According to r2SCAN, YNi2Al3 (P6/mmm) (on the lattice of YPd2Al3) has a net spin moment of 0.00 μB per atom.

At the LDA level, MoRu3Co2 (P-6m2) shows a net spin moment of 0.37 μB per atom.

According to LDA (VWN), TiCo5 (Cmmm) has a net spin moment of 0.88 μB per atom.

According to rVV10, Ba2MnO2Cl2 (I4/mmm) (on the lattice of Sr2MnO2Cl2) has a net spin moment of 0.60 μB per atom.

According to PBEsol, NbFe2Ga (Fm-3m) (on the lattice of VFe2Ga) has a net spin moment of 0.00 μB per atom.

At the r2SCAN level, BaEu5Ca2Mg4 (I4/mmm) shows a net spin moment of 3.25 μB per atom.

According to LDA, MgRuAl (Pmmm) has a net spin moment of 0.01 μB per atom.

At the mBEEF level, TiFeNiAl (F-43m) (+4.5% biaxial strain in the (001) plane) shows a net spin moment of 0.25 μB per atom.

At the optB86b-vdW+SOC level, Pd7Co (Fm-3m) shows a net spin moment of 0.55 μB per atom.

At the HISS level, SmGaSe2 (Pm) shows a net spin moment of 1.25 μB per atom.

At the HSE06 level, MnPt (P4/mmm) shows a net spin moment of 0.00 μB per atom.

According to SCAN+rVV10, KSmSe2 (R-3m) (at 1.5 GPa) has a net spin moment of 1.25 μB per atom.

At the TASK level, MnFePt2Ni4 (C222) shows a net spin moment of 1.35 μB per atom.

According to LDA, Cu2InMnSe4 (I-42m) has a net spin moment of 0.50 μB per atom.

According to SOGGA, Mg3Er (Fm-3m) has a net spin moment of 0.62 μB per atom.

According to WC, ErPdSb (F-43m) has a net spin moment of 0.91 μB per atom.

At the r²SCAN+rVV10 level, gupeiite (Fe3Si) (-2.4% uniaxial strain along [110]) shows a net spin moment of 1.66 μB per atom. Experimentally, unstrained Fe3Si (D0_3, Fm-3m) has a saturation moment per atom of 1.15 μB (polycrystal, 300 K, MPMS magnetometry).

According to SOGGA, EuAgSeF (P4/nmm) has a net spin moment of 1.74 μB per atom.

At the TASK level, Li3CeBi2 (P-3m1) shows a net spin moment of 0.17 μB per atom.

At the r²SCAN+SOC level, CrPdNi4 (F-43m) (remark: not the ground state) shows a net spin moment of 1.05 μB per atom.

According to HSE06, La2Co4SbAs3 (Amm2) (remark: doubtful: the cell isn't fully relaxed) has a net spin moment of 0.73 μB per atom.

At the PBEsol level, MnRhPtGa (F-43m) (on the lattice of MnRhPtAl) shows a net spin moment of 1.13 μB per atom.

At the HSEsol level, NiV (Pm-3m) (on the lattice of MoV) shows a net spin moment of 1.50 μB per atom.

According to MS-PBEl, MnAu5 (P-62m) (+6.75% shear strain between [0001] and [1-100]) has a net spin moment of 0.75 μB per atom.

According to SCAN, WFe2Ni (P4/mmm) (at 7.5 GPa) has a net spin moment of 0.48 μB per atom.

According to r2SCAN, K2BiRuO6 (Fm-3m) (remark: doubtful) has a net spin moment of 0.11 μB per atom.

According to r2SCAN, TiN (P-6m2) has a net spin moment of 0.38 μB per atom.

At the r²SCAN+rVV10 level, ordered Co5Si0.5Ge0.5 (C2/m) shows a net spin moment of 1.38 μB per atom.

According to PBEsol, D03 Fe3Ga (+6.75% shear strain between [001] and [110]) has a net spin moment of 1.47 μB per atom.

According to LAK, L12 CrPt3 (Pm-3m) (+0.75% biaxial strain in the (001) plane) has a net spin moment of 0.84 μB per atom. In experiments on unstrained Cr0.25Pt0.75 (Pm-3m), the saturation moment per atom is 0.63 μB (spontaneous magnetization).

At the r2SCAN level, Zn5NiO6 (C2/m) (+1.5% shear strain between [100] and [010]) shows a net spin moment of 0.17 μB per atom.

At the PBEsol+SOC level, CrFeCoPb (F-43m) shows a net spin moment of 0.77 μB per atom.